Formula  Space group  Functional  Height of the empty 4f level above the Fermi level [eV]  Valence of the lanthanide in the Hubbard-I limit
CaSm3C  R3m  the Hubbard-I limit (on PBEsol, with multiplets scaled to measurement)  1.07  3
LaSmSb  P4/nmm, No. 129  the Hubbard-I limit (on PBEsol, with multiplets scaled to measurement)  0.62  3
SmScSb  I4/mmm  the Hubbard-I limit (on PBEsol, with multiplets scaled to measurement)  0.61  3
SmGa  Cmcm, No. 63  the Hubbard-I limit (on PBEsol, with multiplets scaled to measurement)  1.01  3
ordered SmMg₁.₅Cd₀.₅  P4/mmm, No. 123  the Hubbard-I limit (on PBEsol, with multiplets scaled to measurement)  0.48  3
SmGa₃Al  I4̄m2, No. 119  the Hubbard-I limit (on PBEsol, with multiplets scaled to measurement)  0.47  3
SmMgSn₂  P4/mmm, No. 123  the Hubbard-I limit (on PBEsol, with multiplets scaled to measurement)  0.79  3
Sm₃MgC  Pm3̄m, No. 221  the Hubbard-I limit (on PBEsol, with multiplets scaled to measurement)  1.20  3
Sm5CuPb3  P63/mcm  the Hubbard-I limit (on PBEsol, with multiplets scaled to measurement)  0.78  3
Sm₂Bi  I4/mmm, No. 139  the Hubbard-I limit (on PBEsol, with multiplets scaled to measurement)  0.50  3
Mg2Ni3Si-type Sm₂Rh₃Ga  -  the Hubbard-I limit (on PBEsol, with multiplets scaled to measurement)  1.28  3
Sm₃CBi  Cmcm, No. 63  the Hubbard-I limit (on PBEsol, with multiplets scaled to measurement)  1.14  3
SmMo₂Al₄  I4/mmm, No. 139  the Hubbard-I limit (on PBEsol, with multiplets scaled to measurement)  1.48  3
SmPb₂Sn  P4/mmm, No. 123  the Hubbard-I limit (on PBEsol, with multiplets scaled to measurement)  0.30  3
Sm₃Y₂CuBi₃  P6₃/mcm, No. 193  the Hubbard-I limit (on PBEsol, with multiplets scaled to measurement)  0.60  3
Sm₇Tl₆Si₂  Cmmm, No. 65  the Hubbard-I limit (on PBEsol, with multiplets scaled to measurement)  0.64  3